1. Au1 F1 Ra1 Se1 (P4/nmm), -1% (110) biaxial strain: rSCAN calculated minimum vertical band gap 0.545 eV
2. stannite Cu2CdSiTe4 (I-42m), +0.5% biaxial strain in the (001) plane: GW (G₀W₀@PBEsol) calculated minimum vertical band gap 0.898 eV
3. Ag1 As2 Ga3 Se2 (P4̄m2), cell parameters taken from AgAl₃As₂Se₂: r2SCAN0 calculated minimum vertical band gap 1.829 eV
4. ZnS (zinc(II) sulfide) (P4₂/mnm): HISS+SOC calculated minimum vertical band gap 4.021 eV [observed: ZnS (F-43m): band gap 3.7 eV (295 K, optical transmission)]
5. Al1 N4 Sc3 (I4/mmm), +1% (001) biaxial strain: HSE06 calculated minimum vertical band gap 1.407 eV, elastic strain energy 2.661 meV/atom, mean in-plane normal stress in the tension-positive convention 4.099 GPa
6. In2 N5 Sc3 (R3m), cell parameters taken from Ga₂Sc₃N₅: optPBE-vdW calculated minimum vertical band gap 1.804 eV
7. Ga1 Li1 S1 Se1 (Cm): r2SCAN+D3(BJ) calculated minimum vertical band gap 1.208 eV
8. Mg₃BN₃ (magnesium boronitride) (P4/mmm), at 4 GPa: r2SCANh calculated minimum vertical band gap 1.482 eV
9. Cs1 O3 Rb1 Sn2 (R3̄m), at 6 GPa: HSE06 calculated minimum vertical band gap 1.227 eV
10. delafossite YCuO₂ (R3̄m), +2% strain along [112̄0], no Poisson relaxation: r²SCAN calculated minimum vertical band gap 2.937 eV
11. Ca1 O8 P2 Zr1 (C2/m): RS-DDH calculated minimum vertical band gap 7.124 eV
12. Ga4PAs2Sb (I-4), -1% uniaxial strain along [110]: LC-ωPBE calculated minimum vertical band gap 5.611 eV, elastic strain energy 1.021 meV/atom, tension-positive uniaxial stress -1.484 GPa
13. In1 N3 Sc2 (Immm): HSE06 calculated minimum vertical band gap 2.900 eV
14. Ba1 Cd2 Cs2 Se4 (C2/m): LDA calculated minimum vertical band gap 1.227 eV
15. HgZn3Se2Te2 (R3m), +2% uniaxial strain along [1-100]: HSE06 calculated minimum vertical band gap 0.429 eV, elastic strain energy 2.015 meV/atom, tension-positive uniaxial stress 1.175 GPa
16. Al4 As5 Sc1 (I4̄): B1WC calculated minimum vertical band gap 2.623 eV